Computed values

Formula; Space group; System; experimental value; Method; Remark; Result
MgY2Te4; P-6m2; +2% biaxial strain in the (0001) plane, other dimensions held; -; HSE06@PBE; -; theoretical min. direct gap 1.998 eV
Fe4Ni; No. 69; (001) in-plane biaxial strain of -1%; -; DFT (LDA); -; "average DOS within approximately ±0.2 eV of the Fermi level 0.988 states/eV per atom; spin polarisation near the Fermi level -5.22 %; maximum site-projected spin moment 2.493 Bohr magnetons"
InAlTe3; No. 148; -; -; WC; -; ΔE_f -0.30 eV atom⁻¹
Pb4SSe3; P-6m2; -; -; DFT-r2SCAN; -; theoretical band gap 1.46 eV
tausonite (strontium titanium trioxide); -; biaxially strained by +2% in the (001) plane, cell otherwise fixed; -; PET-OMAD-S (machine-learned potential); -; "total energy per atom referenced to zero strain 11.73 meV per atom; mean biaxial stress (tension positive) 7.612 GPa"
hafnium zirconate; No. 65; -; -; DFT-PBEsol; -; "unit cell dimension a 6.827 Å; unit-cell parameter b 6.842 Å; cell parameter along the c axis 3.220 Å; mass density 7.368 g/cm^3; average distance from each atom to its closest neighbor 2.080 Å"
cesium strontium bromide; No. 1; -; -; GW (G₀W₀@PBE); -; theoretical band gap 6.25 eV
Sc2CS; No. 160; constrained to the Ga2CS lattice; -; DFT (LDA); "doubtful; without LO-TO splitting"; top zone-centre optical mode 747 cm-1
MnNbP2; No. 164; -; -; PET-OMat-S (machine-learned potential); -; volume 14.7 Å³/atom
scandium(III) fluoride; No. 164; -; ScF3 (Pm-3m): volume 16.15 Å³/atom (300 K, diffraction); RPBE; -; volume 12.7 Å³/atom
Al2Cu; No. 12; -; -; DFT-PBEsol; -; closest interatomic contact involving copper 2.615 Å
In2GaAlS6; No. 187; P = 1.5 GPa; -; DFT-PBE; -; theoretical min. direct gap 0.327 eV
Ca3FeN3; P63/m; -0.5% biaxial strain in the (0001) plane; -; DFT-r2SCAN; -; net magnetic moment μ 0.00 μ_B/atom
InGa3N3Sb; Pmm2; -; -; DFT-PBE; -; ΔE_f -0.07 eV atom⁻¹
TiNbN2; No. 12; -0.75% [010] uniaxial strain; -; DFT-PBEsol; -; "unit cell dimension a 10.08 Å; unit-cell parameter b 3.010 Å; cell parameter along the c axis 5.304 Å; mass density 7.093 g/cm^3; average distance from each atom to its closest neighbor 2.121 Å; shortest bond length from N to its first coordination sphere 2.081 Å"
NiAl2; No. 164; (0001) in-plane biaxial strain of +1%; -; DFT-PBEsol; -; lowest ω_opt(Γ) (< 0 if imaginary) 170.3 cm-1
LaYAl2O6; P4/mmm; -; -; DFT-PBEsol; doubtful: it includes the strain energy of another functional's geometry; ΔE_f -3.39 eV atom⁻¹
trinickel aluminide; No. 225; -; -; DFT-r2SCAN; doubtful; average DOS within approximately ±0.2 eV of the Fermi level 0.715 states/eV per atom
CdHg3Se4; P-43m; -; -; Stillinger-Weber (force field); without LO-TO splitting; top zone-centre optical mode 233 cm-1
Tc2N3F3; No. 5; -; -; DFT-PBEsol; doubtful; ΔE_f -0.88 eV atom⁻¹
zinc blende gallium(III) antimonide; -; -; -; DFT-PBE; -; volume 29.9 Å³/atom
ZnPbO2; No. 99; -0.8% [110] uniaxial strain; -; HSE06@PBE; -; theoretical band gap 2.83 eV
CuP2SbSe6; No. 163; (11-20) in-plane biaxial strain of +0.8%; -; PBE+D3(BJ); -; m_e* 0.14 mₑ
LuRe6Sn6; P6/mmm; -; -; DFT-PBEsol; -; ΔE_f 0.21 eV atom⁻¹
CoAuAs2S2; No. 4; biaxially strained by +3% in the (010) plane, cell otherwise fixed; -; DFT-PBE; -; "average DOS within approximately ±0.4 eV of the Fermi level 0.550 states/eV per atom; total energy per atom referenced to zero strain 20.65 meV per atom; mean biaxial stress (tension positive) 5.893 GPa"
SnGeSeTe; No. 160; +2% [0001] uniaxial strain; -; DFT (LDA); -; theoretical band gap 0.31 eV
SrCaPI; No. 25; -; -; DFT-PBEsol; -; "unit cell dimension a 4.674 Å; unit-cell parameter b 4.772 Å; cell parameter along the c axis 7.401 Å; mass density 2.873 g/cm^3; average distance from each atom to its closest neighbor 2.860 Å; shortest bond length from I to its first coordination sphere 3.207 Å"
B1 indium mononitride; -; -; InN (phase not stated): band gap 0.7 eV (typical value); DFT-PBEsol; -; theoretical band gap 0.18 eV
TaS2; -; sheet, on the lattice of TaSe2; -; PW91; -; work function φ 6.10 eV
LaNdFeO4; No. 107; -; -; DFT-PBEsol; -; theoretical band gap 0.00 eV
WHfS4; No. 11; P = 6 GPa; -; PBE+D3(BJ); -; average DOS within approximately ±0.4 eV of the Fermi level 0.246 states/eV per atom
InAlPAs; No. 25; +1% [001] uniaxial strain; -; GLLB-SC; -; theoretical band gap 2.02 eV